Computed values

BaO6PbTi2 in Amm2, +0.75% biaxial strain in the (001) plane | PBE | directionally averaged hole effective mass (harmonic mean): 1.458 mₑ | strain energy: 1.393 meV atom⁻¹ | direction-averaged in-plane stress σ_ip (positive for tension): 2.288 GPa
half-Heusler CoSbTi, +1.2% uniaxial strain along [110] | LAK | V/N: 17 A^3/atom
AlZr in P4/mmm, -0.8% uniaxial strain along [001] | revTPSS | N(E) within ~0.2 eV of E_F: 0.743 states/eV per atom | average Fermi velocity: 4.891 10⁵ m/s | strain energy: 0.370 meV atom⁻¹ | uniaxial stress σ (positive in tension): -0.907 GPa
ordered HfS1.5Se0.5 in P3m1 | LDA | Voigt–Reuss–Hill shear modulus: 32.72 GPa | VRH Young's modulus: 79.38 GPa | C11: 151.9 GPa | C12: 30.26 GPa | C13: 11.87 GPa
Ca2MgZn3O6 in R3, -1% biaxial strain in the (0001) plane | PBE | directionally averaged hole effective mass (harmonic mean): 2.227 mₑ | strain energy: 1.278 meV atom⁻¹ | direction-averaged in-plane stress σ_ip (positive for tension): -1.396 GPa
ordered Sn0.5Ge0.5S0.5Se0.5, 2D sheet | PBEsol | computed minimum vertical band gap: 1.236 eV
TlI in P63/mmc | GW (G₀W₀@PBE) | computed E_gap: 4.0 eV [experimental value: TlI (Cmcm): band gap 2.79 eV]
ordered Ba0.5Ca0.5ZrO3 in Pm | LDA | mean Zr-site bond distance (CN = 6): 2.075 angstrom
WSSe, sheet, -2% biaxial strain in its plane | HSE06 (remark: doubtful: the step to a band edge, which was taken from another method's bands, may not hold here) | ionization potential (IP): 6.1 eV
CsCl-type AuCd | PBE | N(E) within ~0.2 eV of E_F: 0.257 states/eV per atom | average Fermi velocity: 14.73 10⁵ m/s
ordered Se1.5S5.5As in P-1, +1.6% uniaxial strain along [001] | PBE+D3(BJ) | computed minimum vertical band gap: 0.916 eV
Sr2Cd4TlIn in R-3m | PET-OMAD-S (machine-learned potential) | formation enthalpy: -0.3 eV atom⁻¹
Cu2MgSe4Si in Pmn21, -4.5% uniaxial strain along [100] | r²SCAN | directionally averaged hole effective mass (harmonic mean): 0.542 mₑ | strain energy: 10.33 meV atom⁻¹ | uniaxial stress σ (positive in tension): -3.272 GPa
Ge5Si in P-3m1, -1% biaxial strain in the (0001) plane | r²SCAN | lowest optical phonon frequency at Γ (imaginary shown as negative): 50.09 1/cm
Co3Cu2 in C2/m, +0.8% biaxial strain in the (100) plane | PBEsol | net magnetization: 1.0 Bohr magnetons per atom
Ga2Al2NSb3 in P-4m2 | PBEsol | formation enthalpy: 0.1 eV atom⁻¹
YPt3B in R-3m | PET-OMat-S (machine-learned potential) | bulk modulus: 174 GPa [experimental value: YPt3B (P4mm): bulk modulus 185 GPa (synchrotron powder XRD in a diamond anvil cell with He)]
hcp Co, -1.2% biaxial strain in the (0001) plane | MEAM (force field) | V/N: 11 A^3/atom [experimental value: unstrained Co (P63/mmc): volume 11.07 Å³/atom (diffraction)]
Na3OCl in Pm-3m, +2% biaxial strain in the (111) plane | PBEsol+D3(BJ) | computed minimum vertical band gap: 2.104 eV
O3W in P4/nmm | r²SCAN (remark: doubtful: it includes the strain energy of another functional's geometry) | formation enthalpy: -2.3 eV atom⁻¹ [experimental value: O3W (P21/c): formation enthalpy -200.84 kcal/mol (298 K)]
C5Si5SnTa in Cm | MACE-MPA-0 (machine-learned potential) | lowest optical phonon frequency at Γ (imaginary shown as negative): 35.62 1/cm
Ge2NiPd2Ru in P-4m2 | AM05 | N(E) within ~0.2 eV of E_F: 0.759 states/eV per atom
ordered Mg0.25Zn0.75O in Pm | PBE+D3 | computed minimum vertical band gap: 1.267 eV [experimental value: Mg0.25Zn0.75O (alloy, wurtzite, P63mc): band gap 3.8 eV (film, 300 K, optical absorption)]
NbSe5Te3W3 in Cm, +3% biaxial strain in the (100) plane, other dimensions held | PBE+D3(BJ) | strain energy: 21.80 meV atom⁻¹ | direction-averaged in-plane stress σ_ip (positive for tension): 5.178 GPa